Simulation summary

compound	space group	case	experiment	method	remark	top optical phonon [cm-1]
hexagonal TaP	P6̄m2	-	TaP (I41md): highest zone-centre phonon 411 cm⁻¹ (single crystal, Raman at room temperature)	DFT-LDA	without LO-TO splitting	372
trigonal ZnHgCdSe₃	P3m1	-	-	PBE+D3(BJ)	without LO-TO splitting	218
trigonal In₆P₃As₂Sb	P3m1	-	-	GFN1-xTB (tight binding)	without LO-TO splitting	348
PbZnS2	R-3m	-	-	SevenNet-l3i5 (machine-learned potential)	without LO-TO splitting	251
Mo2Se2TeS	-	sheet	-	DFT (PBE)	without LO-TO splitting	332
anti-NiAs-type NbN	-	-	-	PET-MAD-S 1.6 (machine-learned potential)	without LO-TO splitting	662
orthorhombic GaInCdTe₄	P222	-	-	PBEsol+D3(BJ)	without LO-TO splitting	215
hcp Cu	-	+0.8% biaxial strain parallel to (0001)	-	GFN1-xTB (tight binding)	without LO-TO splitting	150
hexagonal La2O3	P-3m1	-0.75% biaxial strain in the (10-10) plane	unstrained La2O3 (P-3m1): highest zone-centre phonon 408 cm⁻¹ (single crystal, Raman spectroscopy)	DFT (PBEsol)	without LO-TO splitting	442
monoclinic ordered Rb₀.₅Na₀.₅HO	Pm	uniaxially strained by -3% along [001]	-	DFT (PBEsol)	without LO-TO splitting	3714
trigonal HfGeCSi	P3m1	-	-	PET-OMAD-S (machine-learned potential)	without LO-TO splitting	639
trigonal MnCl₂	P3̄m1	at the lattice parameters of NiCl₂	unstrained MnCl2 (R-3m): highest zone-centre phonon 234.5 cm⁻¹ (298 K, A1g mode, Raman)	DFT-LDA	without LO-TO splitting	306
cubic PdMoSi	F4̄3m	-	-	MACE-MPA-0 (machine-learned potential)	without LO-TO splitting	272
C	Fd-3m	-	highest zone-centre phonon 1332 cm⁻¹ (diamond, single crystal, T2g, Raman)	DFT (PBE)	without LO-TO splitting	1291
MgZnO2	Pmc21	-	-	PET-MAD-S 1.6 (machine-learned potential)	without LO-TO splitting	559
sphalerite-type CdTe	-	-	highest zone-centre phonon 141 cm⁻¹ (Raman scattering)	LAK	without LO-TO splitting	131